compound; space group; case; measured; functional; calculated bandgap energy [eV]
ScAlN2; P-6m2; on the lattice of InAlN2; -; GW (G0W0 from PBE); 2.60
ZrSi2O6; C2; -; -; HSE06@PBE; 6.86
PtTe₂; P3̄m1; -; PtTe2 (layered 1T, P-3m1): band gap = 0.5 eV (monolayer, scanning tunneling spectroscopy); HSE06; 0.00
Al₃Mo; I4/mmm; under uniaxial strain of +1.6% in the [110] direction, other dimensions fixed; unstrained Al3Mo (phase not stated): band gap = 0 eV (metallic, no gap); LDA; 0.00
antifluorite Mg₂Ge; -; at 1 gigapascals; Mg2Ge (Fm-3m) at ambient pressure: band gap = 0.57 eV; PBEsol+D3(BJ)+SOC; 0.00
CoFeSi₄; R3̄m; +2.4% biaxial strain parallel to (0001); -; LDA; 0.00
W₂TeO₉; Cmmm; ε_[100] = -3.6%, uniaxial; -; HSE06@PBE; 2.33
cubic perovskite TaKO₃; -; ε_[111] = -3%, uniaxial; unstrained TaKO3 (Pm-3m): band gap = 3.5 eV (powder, diffuse reflectance); r²SCAN; 2.54